chrysoberyl (BeAl$_2$O$_4$) by PBE0 → calculated least direct gap 9.13 eV; vs experiment: band gap = 9.0 eV (single crystal, 300 K, estimate from VUV reflection and luminescence excitation spectra)
BaFeF4 (Cmc21) by r2SCANh (remark: in its own antiferromagnetic order) → net magnetic moment 0.00 μB/atom
cubic ZnSe by SCAN → TO phonon at Γ 207 cm⁻¹; vs experiment: zone-centre TO phonon = 209 cm⁻¹ (zincblende, bulk sample)
CaZn$_2$P$_2$ (P$\bar{3}$m1) by r2SCAN+D4 → formation energy -0.84 eV/atom
tetragonal Na$_3$SbS$_4$ by r2SCAN+D4 → formation energy -0.94 eV/atom
Na$_2$ZnGe$_2$S$_6$ (Cc) by r2SCAN0 → volume 23.2 Å³/atom; vs experiment: volume = 22.68 Å³/atom (293 K, diffraction)
diamond-cubic Ge (Fd-3m) by HSE06+D3 → calculated band gap 0.87 eV
LiV$_3$O$_8$ (P2$_1$/m) by revPBE+D3 (remark: without LO-TO splitting) → highest zone-center phonon frequency 1036 cm-1
Cs$_2$ZnSn$_3$Se$_8$ (P2$_1$2$_1$2$_1$) by HSEsol → lattice constant a 7.811 Å, lattice constant b 12.812 Å, lattice constant c 18.379 Å; vs experiment: a = 7.815, b = 12.653, c = 18.375 Å (293 K, diffraction, on the paper's own axes)
SeCl$_4$ (C2/c) by PBE0 (remark: it relaxed far from the starting structure) → volume 36.1 Å³/atom; vs experiment: volume = 27.18 Å³/atom (diffraction)
La$_2$Ti$_2$O$_7$ (P2$_1$), r2SCAN-optimized structure by LC-ωPBE → calculated least direct gap 9.90 eV; vs experiment: band gap = 3.8 eV (monoclinic perovskite)
TiS3 (P21/m) by r2SCAN0 → lattice constant a 5.018 Å, lattice constant b 3.397 Å, lattice constant c 9.031 Å, cell angle β 97.60 degrees; vs experiment: a = 4.948, b = 3.379, c = 8.748 Å (single crystal, single-crystal X-ray diffraction, on the paper's own axes)
Ga4SnSe7 (Pc), on the r2SCAN+rVV10 structure by CAM-B3LYP → calculated least direct gap 5.26 eV; vs experiment: band gap = 2.55 eV
alpha-Zn$_3$P$_2$ (P4$_2$/nmc) by revPBE → longitudinal speed of sound 4.83 km/s, transverse speed of sound 2.74 km/s, Debye temperature 337 K; vs experiment: longitudinal speed of sound = 5290 m/s, or 5.29 km/s (polycrystal, ultrasonic), transverse speed of sound = 2.501 km/s (polycrystal, ultrasonic), Debye temperature = 284 K (300 K)
ZnTe (F$\bar{4}$3m) by DFT-PBE → electronic permittivity 9.06; vs experiment: electronic permittivity = 7.28 (300 K)
CdCl2-type NiCl$_2$, r2SCAN+U+rVV10 relaxed structure by r2SCAN+U+rVV10 with independent particles and HSE06's gap → electronic permittivity 3.70